Simulation summary

When C₈H₁₈N₂O₄ (space group C2/m, monoclinic) (under 1.5 GPa) is calculated with PET-OMat-S+D3(BJ) (machine-learned potential), the average volume per atom is 7.5 A^3/atom. In the lab, C8H18N2O4 (C2/m) at ambient pressure shows a volume of 8.38 Å³/atom (298 K, diffraction).
When C₁₀H₈Br₂Fe (space group P2₁, monoclinic) (under 4 GPa) is calculated with HSE12s, the calculated electronic band gap is 5.47 eV.
When C₄H₈I₄Sn (space group P-42₁c, tetragonal) (under 4.5 GPa) is calculated with HSE06+D3(BJ), the calculated lowest direct band-gap energy E_dir is 3.909 eV.
When neptunium disilicide (space group C2/c, monoclinic) (+1.5% isotropic strain within the (001) plane) is calculated with HSE06, the calculated electronic band gap is 0.00 eV.
We ran B3PW91 on GeSb6S10 (space group R-3m) (+3% biaxial strain in the (0001) plane) and found that its calculated electronic band gap is 1.02 eV.
We ran r2SCAN0+SOC on Ta₄Os₂NiPdSn₄ (space group I-4, tetragonal) (under biaxial strain of +3% in the (001) plane, other dimensions fixed) and found that its calculated electronic band gap is 1.31 eV.
We ran optB86b-vdW on Ta3PdAu2Zn6 (space group Cmmm) and found that its near-Fermi-level density of states (DOS, window half-width ≈ 0.4 eV) is 0.399 states/eV per atom.
We ran PBEsol on ScAuSn (space group P-62m, hexagonal) and found that its average volume per atom is 20.6 A^3/atom. As measured, ScAuSn (F-43m) has a volume of 22.04 Å³/atom (diffraction).
We ran SevenNet-l3i5 (machine-learned potential) on La₄BiSbSe₂ (space group P2/m, monoclinic) and found that its formation enthalpy is -1.61 eV per atom.
When C₂₆H₁₀F₄S₄ (space group P2₁/c, monoclinic) (under 1 GPa) is calculated with GAM, the calculated electronic band gap is 1.94 eV.
We ran EAM (force field) on Mo15Co (space group Pm-3m) (+0.75% uniaxial strain along [111]) and found that its average volume per atom is 15.5 A^3/atom.
When Ca₂Zn₃S₃Te₂ (space group R3m, rhombohedral) is calculated with B3LYP, the calculated electronic band gap is 1.77 eV.